RhGaSb in F-43m, #216 was studied in DFT (r2SCAN), where its atomic volume equals 19.2 Å³/atom.
Mg2TiAu3 in P4/mmm, #123 was studied in DFT (r2SCAN), where its atomic volume equals 17.4 Å³/atom.
Within DFT-PBEsol, TiNbVIr in F-43m is found to have an atomic volume of 14.6 Å³/atom.
Ta2Ru5Rh in Amm2, #38 was studied in HSEsol, where its atomic volume equals 14.0 Å³/atom.
Within DFT (r2SCAN), Pb3SSe2 in C2/c, #15 is found to have an atomic volume of 28.5 Å³/atom.
Within PET-OMat-S (machine-learned potential), ordered PbS0.75Te0.25 in Fmmm, #69 is found to have an atomic volume of 29.1 Å³/atom.
Mg2Cd4Se2S3Te in Cm, #8 was studied in hybrid DFT (HSE06), where its atomic volume equals 27.3 Å³/atom.
Within optPBE-vdW, V5Pd in Cmmm, #65 is found to have an atomic volume of 13.7 Å³/atom.
Within SG4, TiSiGe in Pm, #6 is found to have an atomic volume of 14.7 Å³/atom.
BaPdGe2 in R-3m, #166 was studied in DFT (r2SCAN), where its atomic volume equals 23.9 Å³/atom.
Within DFT-PBEsol, Zr2CoRh2Ni3 in F222, #22 is found to have an atomic volume of 13.4 Å³/atom.
CsRb3Sn4Bi4 in Cm was studied in PET-OMat-S+D3(BJ) (machine-learned potential), where its atomic volume equals 41.1 Å³/atom.
Ti2VC3 in I4/mmm was studied in DFT (r2SCAN), where its atomic volume equals 9.7 Å³/atom.
iron(II) diphosphate in C2/m, #12 was studied in MACE-MPA-0 (machine-learned potential) (remark: doubtful: it relaxed to a cell whose proportions differ from the given one's by over 8%), where its atomic volume equals 11.5 Å³/atom. In the lab, Fe2P2O7 (P21/c) shows a volume of 11.11 Å³/atom (298 K, diffraction).
PtPdTe3Se in P3m1, #156 was studied in r²SCAN+D3(BJ), where its atomic volume equals 23.3 Å³/atom.
CsRbSr2Cl6 in Cmmm, #65 was studied in DFT-PBEsol, where its atomic volume equals 33.5 Å³/atom.
Y4N3 in I4/mmm was studied in MACE-MPA-0 (machine-learned potential), where its atomic volume equals 17.1 Å³/atom.
TiMo3 in Fm-3m, #225 was studied in PET-OMAD-S (machine-learned potential), where its atomic volume equals 15.2 Å³/atom.
Within PET-MAD-S 1.6 (machine-learned potential), Ta5W4Cu in P4/mmm, #123 is found to have an atomic volume of 16.5 Å³/atom.
Within SOGGA, YRhCd4 in F-43m is found to have an atomic volume of 19.5 Å³/atom.
Within rev-vdW-DF2, ZrSnS2Se2 in C2/m, #12 (remark: doubtful: it relaxed to a cell whose proportions differ from the given one's by over 8%) is found to have an atomic volume of 24.5 Å³/atom.
Within EAM (force field), TaPt in Pmma, #51 (remark: doubtful: it relaxed to a cell whose proportions differ from the given one's by over 8%) is found to have an atomic volume of 16.6 Å³/atom.
Mg4CdHg5Te10 in C2, #5 was studied in DFT (r2SCAN), where its atomic volume equals 34.8 Å³/atom.
Within DFT-PBEsol, Cs2GeCl5Br in I4mm, #107 is found to have an atomic volume of 30.4 Å³/atom.
rutile (titanium(IV) oxide) was studied in DFT-PBEsol, where its atomic volume equals 10.4 Å³/atom. Experiment gives TiO2 (P42/mnm) a volume of 10.40 Å³/atom (diffraction).
SrPdSi2Ge in C2, #5 was studied in PET-MAD-S 1.6 (machine-learned potential), where its atomic volume equals 19.2 Å³/atom.
Within DFT (r2SCAN), IrGaGe2 in Cmcm, #63 is found to have an atomic volume of 16.5 Å³/atom.
Nb4B2SnS in Amm2, #38 was studied in DFT (r2SCAN), where its atomic volume equals 15.3 Å³/atom.
Ti2Ru6C in Fm-3m was studied in DFT (r2SCAN), where its atomic volume equals 13.3 Å³/atom.
Within SOGGA11, barium gallate in P6_322, #182 is found to have an atomic volume of 17.2 Å³/atom.
In2S2Se in R-3m, #166 was studied in rVV10, where its atomic volume equals 24.2 Å³/atom.
Zr3Zn2O in P4132 was studied in DFT-PBEsol, where its atomic volume equals 15.7 Å³/atom.